monoclinic Li₃O₅V₂ [#15] was studied in r2SCAN+U, where its formation enthalpy equals -2.45 eV atom⁻¹.
hexagonal Cl₆MoRbV [#188] was studied in r2SCAN+U+rVV10, where its mean atomic volume equals 28.7 Å3/atom.
Within r²SCAN, Ta2Nb6Os7B2 [Cmmm] is found to have a mean atomic volume of 14.8 Å3/atom.
Within DD-r2SCANH with spin-orbit coupling, spinel HgIn₂S₄ is found to have an energy by which the lowest direct gap exceeds the band gap with the DD-r2SCANH functional of 0.24 eV.
Within r²SCAN, rhombohedral Cl₆Na₃Tc [#148] is found to have a formation enthalpy of -1.60 eV atom⁻¹.
Within GGA-PBE, trigonal Cl₆CrMnNa [#163] is found to have a formation enthalpy of -1.23 eV atom⁻¹.
Within r²SCAN, Al2O3 [Pna21] is found to have a formation enthalpy of -3.28 eV atom⁻¹. In experiments on Al2O3 (Pna21), the formation enthalpy is -397 kcal/mol (κ, 298 K).
Within GGA-PBE, ScFe2B2 [I4/mmm] is found to have a mean atomic volume of 10.4 Å3/atom.
rhombohedral KScTe₂ [#166] was studied in GGA-PBE, where its magnetic moment equals 0.00 Bohr magnetons per atom.
Within r2SCAN+U, orthorhombic F₅Fe₃O₂ [#65] is found to have a magnetic moment of 0.00 Bohr magnetons per atom.
CeIr4B4 [P42/n] was studied in r²SCAN, where its magnetic moment equals 0.09 Bohr magnetons per atom.
SrTh2GeSe3 [Cc] was studied in r2SCAN+rVV10, where its calculated band-gap energy equals 0.65 eV.
Within r2SCAN+U, V7O15 [P1] is found to have a density of 3.14 g/cc and a decomposition energy ΔEd (compound minus competing phases) of 27 meV atom⁻¹.
RbGa3S5 [P21] was studied in r²SCAN, where its magnetic moment equals 0.00 Bohr magnetons per atom.
Within r2SCAN+rVV10, at 300 K with vibrations, epsilon-FeHO₂ is found to have a V(300 K) from r2SCAN with phonon contributions of 8.25 Å3/atom. When it is measured, the volume is 8.19 Å³/atom (diffraction).
orthorhombic AgAsNa₂ [#63] was studied in r2SCAN+rVV10, where its calculated band-gap energy equals 1.00 eV.
hexagonal PtSiTi [#189] was studied in r²SCAN, where its magnetic moment equals 0.00 Bohr magnetons per atom.
Within r²SCAN, tetragonal Ag₃CsO₄ [#123] (spin-paired calculation) is found to have a formation enthalpy of -0.40 eV atom⁻¹.
NaH2AsO4 [Cc] was studied in r2SCAN+rVV10, where its formation enthalpy equals -1.46 eV atom⁻¹.
rhombohedral C₃Mg₄N₁₂ [#166] was studied in r²SCAN, where its formation enthalpy equals -0.44 eV atom⁻¹.
Within r²SCAN, rhombohedral BaO₈Pb₂V₂ [#166] is found to have a calculated band-gap energy of 3.57 eV.
full-Heusler AuBa₂Sb was studied in r2SCAN+rVV10, where its largest principal effective mass of holes equals 0.28 m₀, its hole density-of-states effective mass equals 1.58 m₀, its separation ΔE between the top valence band and the next lower band at the hole band edge equals 0.81 eV and its minimum energy spacing between the highest and second-highest valence bands near the band edge equals 0.71 eV.
Within r²SCAN, monoclinic Hf₃Ni₂ScSi₄ [#8] is found to have a bulk modulus B of 163 GPa.
Within r2SCAN+rVV10, monoclinic Al₂Cl₈Cu [#14] (remark: the magnetic order is undecided) is found to have a magnetic moment of 0.09 Bohr magnetons per atom.
Within GGA-PBEsol, cubic Ag₂InSm [#225] is found to have a Hubbard-I promotion energy of an f electron into empty conduction states of 5.6 eV.
C15 Cr₂Nb was studied in r²SCAN, where its G-modulus equals 63 GPa and its Young's modulus E equals 175 GPa. In experiments on it, the shear modulus is 81.7 GPa (experiment quoted from Thoma et al. 1997) and the Young's modulus is 214.1 GPa (experiment quoted from Chu et al. 1995).
Within r2SCAN+U, CoVO3F [P21/m] is found to have an energetic preference for ferromagnetism over the lowest-lying alternative ordering of -1 meV per magnetic atom.
Within r2SCANh, rhombohedral LiNSeTh [#166] is found to have a formation enthalpy of -1.95 eV atom⁻¹.
Within r2SCAN+D4, monoclinic AuCl₇Sb [#5] is found to have a mean atomic volume of 29.5 Å3/atom.
Within a fit to the RPA's screening (on r2SCAN's bands), rhombohedral BiS₃Si [#148] is found to have a screening wavenumber of 1.21 Å⁻¹.
Cs2CdI2Cl4 [P4/mmm] was studied in r2SCAN+rVV10, where its formation enthalpy equals -1.52 eV atom⁻¹.
Na2MgPb [P63/mmc] was studied in GGA-PBE, where its formation enthalpy equals -0.15 eV atom⁻¹.